Computed values

Task: estimate the HISS result for a neutral O interstitial in MoWTa$_{14}$ (P4/mmm) (supercell of 32 atoms).
Answer: density of states within about 0.4 eV of the Fermi level 0.817 states/eV per atom

Task: estimate the DFT (PBEsol) result for PtLa$_{2}$N$_{2}$ (Fmmm).
Answer: volume 17.3 Å³ per atom

Task: estimate the DFT (LDA) result for the (11-20) surface of Cd2Hg2SSe3 (P3m1) (6.4 Å film) (remark: doubtful: it includes the strain energy of another functional's geometry).
Answer: surface energy 0.40 J/m²

Task: estimate the DFT (PBEsol) result for a thin film exposing the (100) face of PdMgSr (ca. 8 Å thick, outermost palladium exchanged for silicon).
Answer: work function 3.67 eV

Task: estimate the r²SCAN+rVV10 result for the (010) face of Mg$_{2}$C$_{3}$ (magnesium sesquicarbide) (C2/m) (film thickness 14.0 Å).
Answer: electron affinity 2.26 eV

Q: What does DFT (r2SCAN) give for a neutral Y vacancy (4-fold site) in SrCaY4S8 (R3m) (28-atom cell, from the pure elements) (remark: doubtful: the cells may differ in a second way, such as a distortion that only some of them made, so their differences needn't come from the stated change)?
A: The formation energy is 8.25 eV.

Task: estimate the r²SCAN-L result for MoZrGe (Pnma).
Answer: density of states within about 0.4 eV of the Fermi level 0.479 states/eV per atom

Q: What does DFT (PBEsol) give for a (0001)-oriented hcp calcium surface (film thickness 19.2 Å)?
A: The work function is 3.07 eV.
Measurements on Ca (Fm-3m) find a work function of 2.87 eV.